Calculated properties

Task: estimate the SevenNet-l3i5 (machine-learned potential) result for Ni<sub>2</sub>CuAl<sub>5</sub> [P2].
Answer: energy of formation -0.3 eV/atom

Q: What does PBEsol give for BaPdCuGa [R3m]?
A: The volume is 23 Å³/atom.

Task: estimate the HISS result for Pb3ZnSe3Te [Pm].
Answer: theoretical band gap 1.4 eV

Q: What does r2SCAN give for kesterite Cu<sub>2</sub>ZnSnSe<sub>4</sub>?
A: The volume is 23 Å³/atom.
As measured, Cu2ZnSnSe4 (I-42m) has a volume of 22.93 Å³/atom (diffraction).

Task: estimate the HSE06 result for HfFe4Zr [F-43m] (-2% uniaxial strain along [001]).
Answer: density of states within about 0.2 eV of the Fermi level 0.385 states/eV per atom, spin polarisation near the Fermi level 18.09 % and largest spin moment on one atom 2.745 μB

Task: estimate the vdW-DF-C09 result for ScCo5 [P6/mmm] (remark: doubtful: it includes the strain energy of another functional's geometry).
Answer: energy of formation -0.1 eV/atom

Q: What does PET-MAD-S 1.6 (machine-learned potential) give for CsTcBr6 [R-3m]?
A: The lowest optical phonon at the zone centre (negative if imaginary) is 13.11 cm⁻¹.

Q: What does r2SCAN give for PtAg [R-3m]?
A: The volume is 16 Å³/atom.

Q: What does r2SCAN give for AuAgBr<sub>5</sub> [C2/m]?
A: The energy of formation is -0.4 eV/atom.

Q: What does PBEsol+SOC give for ZrP [P6<sub>3</sub>/mmc]?
A: The density of states within about 0.2 eV of the Fermi level is 0.561 states/eV per atom.

Q: What does HSE06@PBE give for ordered Sn<sub>0.25</sub>Ge<sub>0.75</sub>O<sub>2</sub> [C2/m] (uniaxial ε_[100] = +2%, ε<sub>⊥</sub> = 0)?
A: The theoretical band gap is 2.9 eV.

Q: What does r2SCAN+D4 give for C<sub>2</sub>H<sub>8</sub>ClN<sub>5</sub>O [P-1] (remark: doubtful)?
A: The mean electron mass is 4.78 m_e.

Task: estimate the r2SCAN result for In<sub>4</sub>AlP<sub>4</sub>As [R3m] (+1% isotropic strain within the (11-20) plane).
Answer: hole mass (harmonic mean over directions) 0.195 m_e, energy relative to the unstrained cell 2.159 meV/atom and mean in-plane stress, positive in tension 1.384 GPa

Task: estimate the r2SCAN result for Y<sub>3</sub>Cu<sub>4</sub>Ge<sub>4</sub> [Immm] (+3% strain applied along the [001] axis) (remark: doubtful: the average over energy may be far from the value at the Fermi level itself, and can even change the other way).
Answer: density of states within about 0.4 eV of the Fermi level 0.208 states/eV per atom

Q: What does PET-OMAD-S (machine-learned potential) give for TlCuSnTe3 [P21/m]?
A: The bulk modulus is 31 GPa.

Task: estimate the r2SCAN result for ZrSiSe<sub>4</sub> [I4<sub>1</sub>/amd].
Answer: bulk modulus 71 GPa